Calculated properties

Crystal  Space group  Case  measured  Theory  Result
potassium copper phosphide (K₃Cu₃P₂)  R3̄m  at 1 GPa  -  LMBJ  theoretical minimum direct band gap 1.711 eV
Hf3Nb5Ru4  I4/mmm  +2% uniaxial strain along [001]  -  HSE06 hybrid DFT  N(E) within ~0.4 eV of EF 0.438 states/eV per atom
rubidium strontium bismuth bromide (RbSrBiBr₆)  P312  -  -  HSE06 hybrid DFT  minimum optical phonon frequency ω_min at the Γ point (imaginary modes negative) 19.53 cm⁻¹
barium silver zinc arsenide (BaAgZnAs₂)  I4̄m2  on the lattice of BaCuZnAs2  -  r2SCAN meta-GGA  N(E) within ~0.2 eV of EF 0.375 states/eV per atom; direction-averaged Drude plasma frequency 3.832 eV; in-plane Drude plasma frequency 3.789 eV; bare c-axis plasma frequency ωp,c 3.916 eV; bulk resistivity × MFP, directional mean 19.62 10⁻¹⁶ Ω m²; (ρλ)_ab 19.46 10⁻¹⁶ Ω m²
Hg₂Zn₄S₅Se  R3m  +2% biaxial strain in the (0001) plane, other dimensions held  -  DFT (PBEsol)  strain energy 7.779 meV per atom; average in-plane stress (σxx + σyy)/2 (tensile > 0) 2.764 GPa
Sr-Pt-Zn-Ga compound SrPt₂ZnGa  I4̄m2  -  -  r2SCAN meta-GGA  N(E) within ~0.2 eV of EF 0.410 states/eV per atom; direction-averaged Drude plasma frequency 5.592 eV; in-plane Drude plasma frequency 5.785 eV; bare c-axis plasma frequency ωp,c 5.184 eV; bulk resistivity × MFP, directional mean 12.73 10⁻¹⁶ Ω m²; (ρλ)_ab 11.79 10⁻¹⁶ Ω m²
lithium cadmium tin telluride (Li₂CdSnTe₄)  I4̄  -  -  r2SCAN meta-GGA  formation energy per atom -0.68 eV/atom
chalcopyrite silver indium disulfide  I4̄2d  -1.5% biaxial strain in the (001) plane  unstrained AgInS2 (I-42d): volume = 24.16 Å³/atom (diffraction)  r2SCAN meta-GGA  volume per atom 24.4 A^3/atom